DFT results

Ta6Mo5Co (space group Immm) / r2SCAN+rVV10 / density of states within about 0.4 eV of the Fermi energy 0.582 states/eV per atom
Al₄NPAs₂ (space group Pmm2, no. 25), neutral interstitial aluminum, 32-atom cell, from the pure elements / DFT (PBEsol) / defect formation energy 1.3 eV
In2Ga6As5Sb3 (space group P3m1), Ge substituting for Sb (next to 1 Ga and 3 In), 1 in 9 / DFT (PBEsol) / ΔE_sub 0.0 eV
La₈Ir₃Te₄Se (space group R3̄m, no. 166), neutral interstitial lanthanum, 32-atom cell / vdW-DF2 / density of states within about 0.4 eV of the Fermi energy 0.759 states/eV per atom
Zr4C2SbS (space group P-6m2) / PET-OMat-S (machine-learned potential) / isotropic shear modulus μ (Hill approximation) 84.10 GPa / E_VRH 210.6 GPa / C11 238.6 GPa / C12 87.51 GPa / C13 94.75 GPa / C33 243.1 GPa
V₁₁Co (space group Immm, no. 71) / PET-OMat-S (machine-learned potential) / average volume per atom 13 Å^3/atom
In₆N₃PAs₂ (space group P31m, no. 157), (101̄0) slab, 5.8 Å film / HSE06 hybrid DFT (remark: doubtful: it includes the strain energy of another functional's geometry) / surface energy γ 0.4 J/m^2
ZrAuGa (space group P6̄m2, no. 187) / optB88-vdW / density of states within about 0.2 eV of the Fermi energy 0.322 states/eV per atom
KBiSe₂ (space group R3m, no. 160) / GW (G0W0@r2SCAN) / calculated E_g^dir 2.189 eV; vs observed: KBiSe2 (alloy, Fm-3m): band gap = 0.84 eV (diffuse reflectance)
MgPt₅P (space group P4/mmm, no. 123), selenium substituting for phosphorus, 1 in 4 / HISS / density of states within about 0.4 eV of the Fermi energy 0.251 states/eV per atom
CoPdSb₂ (space group P3̄m1, no. 164), (101̄0) slab, 10.3 Å film / HISS (remark: doubtful: it includes the strain energy of another functional's geometry) / surface energy γ 0.9 J/m^2
Sr2PtIn6 (space group P-3m1) / r2SCAN+SOC (remark: doubtful: it includes the strain energy of another functional's geometry) / enthalpy of formation -0.5 eV atom⁻¹